Simulation summary

As measured, Ti (P63/mmc) has a plasma energy of 2.52 eV (Drude fit by eye to infrared optical constants). Ti [Fm-3m] was studied in PW91, where its electronic density of states near the Fermi level (within about 0.2 eV) equals 1.641 states/eV per atom, its mean magnitude of the group velocity on the Fermi surface equals 3.582 10⁵ m/s, its orientationally averaged unscreened plasma frequency equals 6.091 eV and its product of resistivity and electron mean free path, averaged over directions equals 5.210 10⁻¹⁶ Ω m².

Within RPBE, Ba2TiTaO6 [P4/mmm] (+2% biaxial strain in the (001) plane, other dimensions held) is found to have an electronic density of states near the Fermi level (within about 0.2 eV) of 0.258 states/eV per atom, a spin polarisation near the Fermi level of 22.91 % and a largest local spin magnetic moment μ_spin of 0.387 μ_B.

Within WC, NiPtSi [F-43m, cubic] is found to have an electronic density of states near the Fermi level (within about 0.2 eV) of 0.632 states/eV per atom and a mean magnitude of the group velocity on the Fermi surface of 6.474 10⁵ m/s.

Within vdW-DF-cx, AgCsF3 [I4/mcm, tetragonal] ((001) plane strained biaxially by +1.6%) is found to have an electronic density of states near the Fermi level (within about 0.2 eV) of 0.249 states/eV per atom, a strain energy of 1.586 meV per atom and an avg. in-plane stress (+ = tension) of 1.052 GPa.

Sn4Cu2AuCo [P3m1, trigonal] was studied in GGA-PBEsol, where its electronic density of states near the Fermi level (within about 0.2 eV) equals 0.414 states/eV per atom.

Within LDA, Ni5Th [P6/mmm, hexagonal] (+1.5% biaxial strain parallel to (0001), zero out-of-plane strain) is found to have an electronic density of states near the Fermi level (within about 0.2 eV) of 1.217 states/eV per atom, a spin polarisation near the Fermi level of -12.27 % and a largest local spin magnetic moment μ_spin of 0.161 μ_B.

MnAs2FeO6 [R3m, rhombohedral] was studied in PW91, where its electronic density of states near the Fermi level (within about 0.2 eV) equals 0.213 states/eV per atom, its spin polarisation near the Fermi level equals -100 % and its largest local spin magnetic moment μ_spin equals 3.853 μ_B.

Within RPBE+SOC, NbTaS5 [Amm2, orthorhombic] is found to have an electronic density of states near the Fermi level (within about 0.2 eV) of 0.559 states/eV per atom.

SnCuLu [P63mc, hexagonal] ((10-10) plane strained biaxially by +1.6%) was studied in GGA-PBEsol, where its electronic density of states near the Fermi level (within about 0.2 eV) equals 0.154 states/eV per atom, its strain energy equals 4.800 meV per atom and its avg. in-plane stress (+ = tension) equals 2.550 GPa.

TiTaC2 [P4/mmm, tetragonal] (under an applied pressure of 15 GPa) was studied in GGA-PBEsol, where its electronic density of states near the Fermi level (within about 0.2 eV) equals 0.281 states/eV per atom and its mean magnitude of the group velocity on the Fermi surface equals 7.196 10⁵ m/s.

Within WC, LuNi5 [P6/mmm] is found to have an electronic density of states near the Fermi level (within about 0.2 eV) of 1.003 states/eV per atom, a spin polarisation near the Fermi level of -24.37 % and a largest local spin magnetic moment μ_spin of 0.341 μ_B.

IrNb [Pmma, orthorhombic] was studied in GGA-PBEsol, where its electronic density of states near the Fermi level (within about 0.2 eV) equals 0.964 states/eV per atom and its mean magnitude of the group velocity on the Fermi surface equals 4.240 10⁵ m/s.

Within r²SCAN, PbSi4C3Ge2 [R3m, rhombohedral] (under an applied pressure of 6 GPa) is found to have an electronic density of states near the Fermi level (within about 0.2 eV) of 0.152 states/eV per atom.

ZrHf3N4 [Pm-3m, cubic] was studied in GGA-PBEsol, where its electronic density of states near the Fermi level (within about 0.2 eV) equals 0.308 states/eV per atom, its Voigt–Reuss–Hill shear modulus equals 170.8 GPa, its VRH-averaged elastic modulus E equals 427.6 GPa, its elastic tensor component C11 equals 649.2 GPa, its elastic tensor component C12 equals 106.7 GPa and its elastic tensor component C44 equals 124.1 GPa.

HgZnAl6 [P4/mmm] was studied in r²SCAN, where its electronic density of states near the Fermi level (within about 0.2 eV) equals 0.336 states/eV per atom.

Within GGA-PBE, VTiO4 [Cmmm, orthorhombic] (+3% biaxial strain parallel to (001), zero out-of-plane strain) (remark: doubtful: the average over energy may be far from the value at the Fermi level itself, and can even change the other way) is found to have an electronic density of states near the Fermi level (within about 0.2 eV) of 0.444 states/eV per atom.

Within optB88-vdW, NiPtIr2Si4 [Pm, monoclinic] is found to have an electronic density of states near the Fermi level (within about 0.2 eV) of 0.199 states/eV per atom.

Experiment gives unstrained Fe0.5Ni0.5 (alloy, Fm-3m) an ordered moment of 2.54 μB (single crystal, for Fe, 300 K, disordered, neutron scattering). Within GGA-PBE, FeNi [P4mm, tetragonal] (-1.5% biaxial strain parallel to (001), zero out-of-plane strain) is found to have an electronic density of states near the Fermi level (within about 0.2 eV) of 0.731 states/eV per atom, a spin polarisation near the Fermi level of -37.10 %, a largest local spin magnetic moment μ_spin of 2.590 μ_B, a strain energy of 6.842 meV per atom and an avg. in-plane stress (+ = tension) of -6.133 GPa.

Within SCAN, VTa5N3 [Cm, monoclinic] is found to have an electronic density of states near the Fermi level (within about 0.2 eV) of 0.387 states/eV per atom.

In experiments on unstrained Co0.5Pd0.5 (alloy, Fm-3m), the ordered moment is 1.97 μB (for Co, magnetic diffuse neutron scattering). Within GGA-PBE, PdCo [P-6m2, hexagonal] (at the lattice parameters of CoCu) is found to have an electronic density of states near the Fermi level (within about 0.2 eV) of 0.910 states/eV per atom, a mean magnitude of the group velocity on the Fermi surface of 3.974 10⁵ m/s, a spin polarisation near the Fermi level of -64.04 % and a largest local spin magnetic moment μ_spin of 1.819 μ_B.

Within GGA-PBE, GeVCSn [Pmm2, orthorhombic] is found to have an electronic density of states near the Fermi level (within about 0.2 eV) of 0.661 states/eV per atom and a mean magnitude of the group velocity on the Fermi surface of 3.536 10⁵ m/s.

ZnCu [P4/mmm, tetragonal] was studied in SCAN, where its electronic density of states near the Fermi level (within about 0.2 eV) equals 0.240 states/eV per atom and its mean magnitude of the group velocity on the Fermi surface equals 13.82 10⁵ m/s.

PdLi [P-6m2, hexagonal] was studied in GGA-PBE, where its electronic density of states near the Fermi level (within about 0.2 eV) equals 0.315 states/eV per atom, its mean magnitude of the group velocity on the Fermi surface equals 7.440 10⁵ m/s, its orientationally averaged unscreened plasma frequency equals 5.973 eV, its Drude ħω_p (ab-plane component) equals 6.916 eV, its bare c-axis plasma frequency ωp,c equals 3.374 eV and its product of resistivity and electron mean free path, averaged over directions equals 12.37 10⁻¹⁶ Ω m².

Within AM05, SnSi2 [I4/mmm, tetragonal] ((110) plane strained biaxially by -1.5%) is found to have an electronic density of states near the Fermi level (within about 0.2 eV) of 0.454 states/eV per atom and a mean magnitude of the group velocity on the Fermi surface of 12.89 10⁵ m/s.

Ga2MgAs2 [Cmmm, orthorhombic] was studied in r²SCAN (remark: doubtful: the k-mesh, or the interpolation on it, may be too coarse), where its electronic density of states near the Fermi level (within about 0.2 eV) equals 0.368 states/eV per atom.

SnGe [R-3m, rhombohedral] ((11-20) plane strained biaxially by -4.5%) was studied in GGA-PBEsol, where its electronic density of states near the Fermi level (within about 0.2 eV) equals 0.207 states/eV per atom, its mean magnitude of the group velocity on the Fermi surface equals 5.028 10⁵ m/s, its strain energy equals 32.62 meV per atom and its avg. in-plane stress (+ = tension) equals -3.868 GPa.

Ag2Te [F-43m, cubic] (under an applied pressure of 1 GPa) was studied in PBE+D3(BJ) (remark: doubtful: the average over energy may be far from the value at the Fermi level itself, and can even change the other way), where its electronic density of states near the Fermi level (within about 0.2 eV) equals 0.112 states/eV per atom.

GaB4P4As [R3m, rhombohedral] was studied in GGA-PBEsol, where its electronic density of states near the Fermi level (within about 0.2 eV) equals 0.092 states/eV per atom.

BiSbO2Te2 [Cmmm] (at 4.5 GPa) was studied in r²SCAN, where its electronic density of states near the Fermi level (within about 0.2 eV) equals 0.304 states/eV per atom.

Within GGA-PBEsol, Co2RhIr [Cm, monoclinic] (under uniaxial strain of -2% in the [010] direction) is found to have an electronic density of states near the Fermi level (within about 0.2 eV) of 1.446 states/eV per atom, a mean magnitude of the group velocity on the Fermi surface of 3.078 10⁵ m/s, a spin polarisation near the Fermi level of 0.26 %, a largest local spin magnetic moment μ_spin of 1.105 μ_B, a strain energy of 7.010 meV per atom and an applied uniaxial stress (σ > 0 for tension) of -9.321 GPa.

NbTiSi4 [F222, orthorhombic] ((001) plane strained biaxially by -2.25%) was studied in GGA-PBEsol, where its electronic density of states near the Fermi level (within about 0.2 eV) equals 0.270 states/eV per atom, its strain energy equals 18.27 meV per atom and its avg. in-plane stress (+ = tension) equals -9.431 GPa.

NbTiHfN3 [Imm2, orthorhombic] was studied in vdW-DF-C09, where its electronic density of states near the Fermi level (within about 0.2 eV) equals 0.363 states/eV per atom.